Calculated properties

- barium iron oxide Ba2FeO3 [P21/c]: r2SCAN+U volume 19 Å³ per atom
- cesium manganese phosphide CsMnP [P4/nmm]: r2SCAN+rVV10 volume 26 Å³ per atom; vs observed: volume = 26.67 Å³/atom (diffraction)
- P2TeO7 [P1]: DFT (r2SCAN) volume 13 Å³ per atom
- manganese bismuth telluride [R-3m]: r2SCAN+rVV10 volume 32 Å³ per atom; vs observed: volume = 31.69 Å³/atom (diffraction)
- potassium manganese oxide KMnO2 [Pmmn]: r2SCAN+U+rVV10 volume 13 Å³ per atom
- tungsten trifluoride [C2/m]: r2SCAN+U+rVV10 volume 13 Å³ per atom
- Co6NiRhH2 [Fm-3m]: DFT (r2SCAN) volume 9 Å³ per atom
- krutaite (copper diselenide): DFT (r2SCAN) volume 19 Å³ per atom; vs observed: CuSe2 (Pnnm): volume = 19.43 Å³/atom (diffraction)
- barium lanthanum bismuth oxide Ba2LaBiO6 [R-3]: HSE06+D3 volume 16 Å³ per atom
- lithium gold fluoride Li2AuF5 [P-1]: DFT (r2SCAN) volume 13 Å³ per atom
- barium cobalt technetium oxide BaCo4TcO7 [F-43m]: r2SCAN+U volume 13 Å³ per atom
- lithium bismuth selenide LiBiSe2 [I41/amd]: DFT (r2SCAN) volume 24 Å³ per atom
- Cs3SbS3 [R3m]: DFT (r2SCAN) volume 38 Å³ per atom
- palladium thorium oxide PdTh2O5 [C2/m]: DFT (r2SCAN) volume 14 Å³ per atom
- hexagonal lithium antimonide [P63/mmc]: DFT (r2SCAN) volume 20 Å³ per atom; vs observed: volume = 19.88 Å³/atom (diffraction)
- ordered Cs0.25Rb0.75Cl [R-3m]: r2SCAN+rVV10 volume 37 Å³ per atom